1. barium rhodium bismuth oxide (BaRhBiO$_{6}$) in P312, neutral native rhodium interstitial, 27-atom supercell, referenced to the pure elements: vdW-DF2 (remark: doubtful: it includes the strain energy of another functional's geometry) defect formation enthalpy ΔH$_{f}$ -2.19 eV
2. Mg-Cu compound MgCu$_{2}$ in P6$_{3}$/mmc, neutral copper monovacancy (site 1 of 2), 36-atom simulation cell: r2SCAN average outward displacement of the defect's nearest neighbors -0.030 Å, maximum host-atom displacement 0.031 Å
3. 1T-NbS2 in P-3m1: rev-vdW-DF2 N(E) within ~0.4 eV of E$_{F}$ 0.530 states/eV per atom
4. ordered CuGa$_{0.5}$Al$_{0.5}$O$_{2}$ in Imm2, lead on the copper site (site 2 of 3), substitution level 1/8: HSE06 (remark: doubtful: it includes the strain energy of another functional's geometry) substitutional energy 2.06 eV
5. ordered Sn$_{0.1}$Si$_{0.9}$ in Cm: HSE06 calculated width of the largest electronic gap close to E$_{F}$ 0.712 eV, calculated HOMO-LUMO energy gap ΔE$_{HL}$ 0.712 eV
6. La$_{8}$SiSb$_{5}$ in I-4, neutral interstitial nitrogen atom, 28-atom simulation cell: MGGAC N(E) within ~0.4 eV of E$_{F}$ 0.770 states/eV per atom
7. CaF2-type platinum dialuminide, manganese on the platinum site, substitution level 1/8: r2SCAN lattice constant a 5.911 Å, average bond length at the dopant site (8 nearest neighbors) 2.570 Å, volumetric strain based on volume per atom 0.345 %
8. titanium iron arsenide (TiFeAs) in P-62m: PBEsol+DMFT largest persistent d-electron local moment in the paramagnet 0.561 Bohr magnetons, instantaneous d-shell moment (maximum over sites) 1.813 Bohr magnetons, quasiparticle mass renormalization 1.566
9. TaO2 in P21/c, (010) surface, 9.6 Å film: PBEsol calculated bandgap energy 0.48 eV [experimental value: TaO2 (P42/mnm): band gap = 0.3 eV (film, spectroscopic ellipsometry)]
10. Ti-Zn-Bi compound Ti$_{6}$ZnBi in Pm-3, indium on the bismuth site, substitution level 1/4: r2SCAN+rVV10 substitutional energy -0.10 eV
11. strontium iridium nickel antimonide (SrIrNiSb$_{2}$) in P4/nmm, (100) surface plane, slab thickness = 11.4 Å: r2SCAN N(E) within ~0.2 eV of E$_{F}$ 0.630 states/eV per atom
12. magnesium rhodium boride (MgRh$_{3}$B) in Amm2, neutral native boron interstitial, 30-atom simulation cell: WC N(E) within ~0.4 eV of E$_{F}$ 0.598 states/eV per atom